Computed values

Cd2BeTe3 (Cmc21) by hybrid DFT (HSE06) → calculated minimum direct energy gap 2.31 eV, calculated band gap with SOC 2.02 eV
Bi7Si8BO28 (C2) by r2SCANh → calculated minimum direct energy gap 3.72 eV, calculated band gap with SOC 3.23 eV, mass density 6.09 g/cm3, signed distance to the hull of all other phases (positive above) 128 meV/atom
Ca(VO)2(PO4)2 (Fdd2) by hybrid DFT (HSE06) → calculated minimum direct energy gap 3.41 eV, mass density 3.62 g/cm3, signed distance to the hull of all other phases (positive above) -8 meV/atom
ordered CuIn0.5Al0.5SeS (C2) by hybrid DFT (HSE06) → calculated minimum direct energy gap 1.74 eV, calculated band gap with SOC 1.71 eV
ordered Cd0.25Zn0.75O (I-42m) by hybrid DFT (HSE06) → calculated minimum direct energy gap 1.89 eV, calculated band gap with SOC 1.88 eV, mass density 6.00 g/cm3, signed distance to the hull of all other phases (positive above) 31 meV/atom [experiment: Cd0.25Zn0.75O (alloy, P63mc): band gap 2.46 eV (film, near-band-edge luminescence)]
Si2Se (Pmmn) by hybrid DFT (HSE06) → calculated minimum direct energy gap 0.20 eV
CdInPS (R3m) by hybrid DFT (HSE06) → calculated minimum direct energy gap 1.58 eV
TlGaSe2 (I4/mcm) by r2SCANh → calculated minimum direct energy gap 1.26 eV, calculated band gap with SOC 1.04 eV, mass density 6.74 g/cm3, signed distance to the hull of all other phases (positive above) 14 meV/atom [experiment: density 6.72 g/cm³ (TlSe type, high-pressure form II, directly measured density); TlGaSe2 (monoclinic, C2/c): band gap 1.95 eV (indirect)]
CaFe2O4-type BaLa2O4 by hybrid DFT (HSE06) → calculated minimum direct energy gap 4.66 eV, calculated band gap with SOC 4.53 eV, mass density 6.36 g/cm3, signed distance to the hull of all other phases (positive above) 3 meV/atom
α-PbO2-type MgH2 by hybrid DFT (HSE06) → calculated minimum direct energy gap 4.88 eV
CuSbS3 (P21/c) by hybrid DFT (HSE06) → calculated minimum direct energy gap 1.79 eV, calculated band gap with SOC 1.59 eV, mass density 3.94 g/cm3, signed distance to the hull of all other phases (positive above) 77 meV/atom
LiBa4CuO4(CO3)2 (I-42m) by hybrid DFT (HSE06) → calculated minimum direct energy gap 3.46 eV, calculated band gap with SOC 2.76 eV, mass density 5.26 g/cm3, signed distance to the hull of all other phases (positive above) -8 meV/atom
CdSiN2 (Pna21) by HSEsol → calculated minimum direct energy gap 3.47 eV, mass density 6.04 g/cm3, signed distance to the hull of all other phases (positive above) 46 meV/atom
NaInCl4 (C2/m) by hybrid DFT (HSE06) → calculated minimum direct energy gap 4.62 eV
PbBi12O20 sillenite by hybrid DFT (HSE06) → calculated minimum direct energy gap 3.11 eV
BaTeO3 (P21/m) by hybrid DFT (HSE06) → calculated minimum direct energy gap 3.89 eV, mass density 5.50 g/cm3, signed distance to the hull of all other phases (positive above) -28 meV/atom [experiment: smallest direct gap 3.8 eV (powder, diffuse reflectance)]
Sn6SiO8 (F-43m) by hybrid DFT (HSE06) → calculated minimum direct energy gap 2.56 eV
NiCN2 (R-3m) by hybrid DFT (HSE06) → calculated minimum direct energy gap 3.67 eV
BaAu2SiSe4 (I222) by hybrid DFT (HSE06) → calculated minimum direct energy gap 1.54 eV, calculated band gap with SOC 1.31 eV
K3(SH)S (P21/c) by hybrid DFT (HSE06) → calculated minimum direct energy gap 2.84 eV
Ge4Se9 (Pca21) by hybrid DFT (HSE06) → calculated minimum direct energy gap 2.28 eV
ordered InSe0.75S0.25 (P63mc) by hybrid DFT (HSE06) → calculated minimum direct energy gap 1.28 eV
Lu2UO6 (Immm) by hybrid DFT (HSE06) → calculated minimum direct energy gap 2.92 eV
Zn4BeS5 (I-4) by hybrid DFT (HSE06) → calculated minimum direct energy gap 3.87 eV
ordered CdSn0.5Ge0.5P2 (I-4) by hybrid DFT (HSE06) → calculated minimum direct energy gap 1.47 eV, calculated band gap with SOC 1.46 eV
Na2TeO4 (Pbcn) by hybrid DFT (HSE06) → calculated minimum direct energy gap 4.00 eV, calculated band gap with SOC 4.01 eV
LiCuIn2Te4 (I-4) by hybrid DFT (HSE06) → calculated minimum direct energy gap 1.57 eV, calculated band gap with SOC 1.30 eV
alpha-Ga2O3 (R-3c) by hybrid DFT (HSE06) → calculated minimum direct energy gap 4.80 eV, calculated band gap with SOC 4.55 eV [experiment: smallest direct gap 5.3 eV (α (corundum)), band gap 5.1 eV (α, corundum)]
CaAs2O6 (P-31m) by DFT (r2SCAN) → calculated minimum direct energy gap 4.81 eV
ZnBe3Te4 (I-42m) by hybrid DFT (HSE06) → calculated minimum direct energy gap 2.73 eV, calculated band gap with SOC 2.42 eV, mass density 5.24 g/cm3, signed distance to the hull of all other phases (positive above) 15 meV/atom
Cu2CdGeTe2Se2 (Fmm2) by hybrid DFT (HSE06) → calculated minimum direct energy gap 0.61 eV, calculated band gap with SOC 0.49 eV
Rb2HgF4 (I4/mmm) by r2SCAN0 → calculated minimum direct energy gap 6.42 eV, mass density 5.24 g/cm3, signed distance to the hull of all other phases (positive above) 6 meV/atom